Calculated properties

HSE06 run on NaInTe2 [I4/mcm] finished: lattice parameter a = 8.352 angstrom, lattice parameter c = 7.217 angstrom [expt.: a = 8.33, c = 7.27 Å (diffraction)]
r2SCAN+rVV10 run on buetschliite (K2CaC2O6) finished: lattice parameter a = 5.367 angstrom, lattice parameter c = 17.703 angstrom [expt.: a = 5.387, c = 18.16 Å (diffraction)]
RPBE run on spinel CdCr2Se4 [Fd-3m] finished: bulk modulus = 59 GPa [expt.: bulk modulus 81 GPa (powder, 300 K, synchrotron XRD in helium)]
PBE0 run on NbS2Cl2 [C2/m], on the r2SCAN+rVV10 structure (remark: it relaxed far from the starting structure) finished: theoretical lowest direct bandgap = 3.14 eV
B3LYP run on AlTi4N3 [P63/mmc] finished: atomic volume = 11.4 A^3/atom [expt.: volume 11.33 Å³/atom (diffraction)]
HSE06 run on TaMn2 [P63/mmc] finished: atomic volume = 16.0 A^3/atom [expt.: volume 13.26 Å³/atom (diffraction)]
HSE06+D3 run on C15 NbCo2 [Fd-3m] finished: atomic volume = 13.1 A^3/atom [expt.: volume 12.95 Å³/atom (diffraction)]
r2SCAN+D4 run on orthorhombic YFO [Pnma] (remark: with HSE06's ε∞) finished: highest zone-center phonon frequency with LO-TO splitting = 694 cm⁻¹
optB86b-vdW run on cubic lanthanum sesquioxide finished: formation energy per atom = -3.59 eV per atom [expt.: La2O3 (hexagonal, P-3m1): formation enthalpy -428.7 kcal/mol (298.15 K)]
r2SCAN+rVV10 run on rhombohedral K3B6O10Br [R3m] finished: atomic volume = 12.8 A^3/atom [expt.: volume 13.12 Å³/atom (296 K, diffraction)]
LDA run on body-centered cubic elemental sodium finished: lattice parameter a = 4.053 angstrom [expt.: a = 4.282 Å (bcc, 293 K)]
r2SCAN0 run on tetragonal La5Si3 [I4/mcm] finished: lattice parameter a = 8.033 angstrom, lattice parameter c = 14.073 angstrom [expt.: a = 7.953, c = 14.04 Å (Cr5B3 type)]
r2SCAN+D4 run on cubic IrHo [Pm-3m] finished: formation energy per atom = -0.96 eV per atom [expt.: formation enthalpy -161 kJ/mol (298 K, high temperature calorimetry)]
vdW-DF2 run on cubic Laves phase Ir2Gd finished: lattice parameter a = 7.819 angstrom [expt.: a = 7.55 Å (C15 Cu2Mg type)]
r2SCAN0 run on monoclinic GaBa2Se4 [P21/c] finished: atomic volume = 30.9 A^3/atom
BEEF-vdW run on jadarite (LiNaHSiB3O8) finished: formation energy per atom = -2.33 eV per atom
PBE0 run on hcp elemental magnesium (remark: without LO-TO splitting) finished: highest-frequency Γ mode without LO–TO splitting = 260 cm⁻¹ [expt.: highest zone-centre phonon 7.23 THz (hcp, 290 K, Γ3+ mode, from force-constant fit to measured phonon data)]
r2SCAN+D3 run on schreibersite (triiron phosphide) finished: spin moment per Fe atom = 2.63 Bohr magnetons [expt.: ordered moment 2.12 μB (Fe3P type, for Fe, Fe(I) site, neutron diffraction)]
B3LYP run on monoclinic TlAsSe2 [P21/c] (remark: it relaxed far from the starting structure) finished: atomic volume = 36.2 A^3/atom [expt.: volume 27.29 Å³/atom (293 K, diffraction)]
PBEsol run on C14 Os2Y finished: magnetic moment = 0.00 μ_B/atom
HSEsol run on Sm2Ti2O5S2 [I4/mmm] (remark: 4f levels left out) finished: theoretical lowest direct bandgap = 1.89 eV [expt.: band gap 2.0 eV]
r2SCAN+rVV10 run on D0a Ni3Nb finished: lattice parameter a = 4.202 angstrom, cell length b = 5.048 angstrom, lattice parameter c = 4.499 angstrom [expt.: a = 4.25, b = 5.11, c = 4.54 Å (diffraction, on the paper's own axes)]
r2SCAN0 run on monoclinic Pb2VO8Se2Cl [P21], geometry: r2SCAN finished: theoretical bandgap = 3.37 eV [expt.: Pb2VO8Se2Cl (monoclinic): band gap 2.41 eV]
PBE run on KY(TeO3)2 [Pnma] finished: lattice parameter a = 13.803 angstrom, cell length b = 6.057 angstrom, lattice parameter c = 8.991 angstrom [expt.: a = 13.563, b = 5.991, c = 8.56 Å (298 K, diffraction, on the paper's own axes)]